First-principles data

At the MACE-MPA-0 (machine-learned potential) level, NiAs-type NbS in P63/mmc (-0.75% uniaxial deformation along [11-20]) shows a mean atomic volume of 16 A^3/atom. Measurements on unstrained NbS (P63/mmc) find a volume of 15.42 Å³/atom (diffraction). According to OFR2, FePt3 in P4/mmm (remark: not the ground state) has a mean atomic volume of 14 A^3/atom. Measurements on FePt3 (Pm-3m) find a volume of 14.42 Å³/atom (diffraction). According to HSE06, Sr4CdS5 in I4/m (constrained to the Sr4PbS5 lattice) has a theoretical E_g (direct) of 2.935 eV. At the r²SCAN+rVV10 level, Sc5HfAu4 in P4/mmm shows an enthalpy of formation of -0.7 eV/atom. At the evGW0@PBEsol level, ScGe2SbTe5 in P3m1 (biaxially strained by +1% in the (0001) plane) shows a theoretical electronic band gap of 0.7 eV. According to MACE-MPA-0 (machine-learned potential), K3AuS2 in R32 (remark: doubtful: the cell is unstable against strain in DFT) has an elastic modulus C11 of 16.13 GPa, an elastic modulus C12 of 14.04 GPa, an elastic modulus C13 of 10.73 GPa, an elastic modulus C33 of 24.76 GPa and an elastic modulus C44 of -5.80 GPa. According to r2SCAN, Ru3NiGa2 in P-3m1 has an enthalpy of formation of -0.2 eV/atom. At the SG4 level, NaLiTa2O6 in R3 (R3 ordering, 46% unlike pairs) shows a relative energy taking the R3 atomic ordering with 100% unlike-species pairs as zero of 20.64 meV per atom. According to r2SCAN, BaNiPb3 in I4mm has a density ρ of 9.630 g/cm³, a ⟨d_NN⟩ of 2.832 Å, a lattice parameter along the a axis of 5.014 Å, a c-axis length of 11.21 Å and a mean first-shell distance ⟨R⟩ for the Pb site of 2.662 Å. At the MACE-MPA-0 (machine-learned potential) level, 2H-ScCuO2 in P63/mmc (+0.75% uniaxial strain along [0001]) shows a mean atomic volume of 13 A^3/atom. Measurements on unstrained ScCuO2 (P63/mmc) find a volume of 12.77 Å³/atom (100 K, diffraction). At the PBEsol level, GaAlSTeSe in P1 (biaxially strained by -1.5% in the (100) plane) shows a reciprocal of the direction-averaged inverse hole effective mass of 0.469 mₑ, a median optical excitation energy of 4.771 eV, a strain energy E_s of 3.127 meV per atom and an average in-plane normal stress (+ tensile, − compressive) of -1.189 GPa. According to PET-OMat-S (machine-learned potential), Hf6PtSn in P-3 (+4.5% (0001) biaxial strain, out-of-plane dimension fixed) has a strain energy E_s of 64.51 meV per atom and an average in-plane normal stress (+ tensile, − compressive) of 9.979 GPa. According to HSE06, Sr4Se3 in R-3m has a G_H of 19.44 GPa, an isotropic Young's modulus in the Voigt–Reuss–Hill (VRH) scheme of 48.76 GPa, an elastic modulus C11 of 60.62 GPa, an elastic modulus C12 of 19.51 GPa, an elastic modulus C13 of 18.57 GPa and an elastic modulus C33 of 63.10 GPa. According to LDA, Ni2AgSb in P4/mmm has a density of electronic states g(E) within roughly 0.2 eV on either side of the Fermi level of 0.711 states/eV per atom and an average v_F of 4.183 10⁵ m/s. At the MACE-MPA-0 (machine-learned potential) level, FeCo2Ge4 in C2/m (biaxially strained by +0.8% in the (001) plane) shows a mean atomic volume of 15 A^3/atom. According to PBEsol, YScRh2Te2 in P-4m2 has a mean atomic volume of 21 A^3/atom. At the SCAN+rVV10 level, VH4 in C2/c (constrained to the SnH4 lattice) shows a theoretical electronic band gap of 0.0 eV. At the MACE-MPA-0 (machine-learned potential) level, AuAgIn2 in P3m1 shows a mean atomic volume of 22 A^3/atom. At the LDA level, Mg3Y2Co2 in Cmmm (+1.2% shear strain between [100] and [010]) shows a density of electronic states g(E) within roughly 0.2 eV on either side of the Fermi level of 0.814 states/eV per atom. At the r2SCAN level, SiTe2 in I4/mcm (at a pressure of 3 GPa) shows a mean atomic volume of 25 A^3/atom. According to r²SCAN+D3(BJ), Hf2NbS3Te3 in P3m1 (biaxially strained by -3% in the (0001) plane) (remark: doubtful) has a strain energy E_s of 18.60 meV per atom. At the M06-SX level, GeSi3C3Sn in P3m1 (-3% uniaxial deformation along [0001]) shows a density of electronic states g(E) within roughly 0.4 eV on either side of the Fermi level of 0.068 states/eV per atom. At the SevenNet-l3i5 (machine-learned potential) level, ScPt6Ag in P4/mmm shows a bulk modulus B_0 of 200 GPa. At the PBEsol+DMFT level, Ni5Cu in P-6m2 shows a largest long-lived d-shell local moment in the paramagnetic state of 0.327 Bohr magnetons, a largest instantaneous d-electron local moment of 1.040 Bohr magnetons and a quasiparticle mass enhancement factor m*/m_b of 2.257.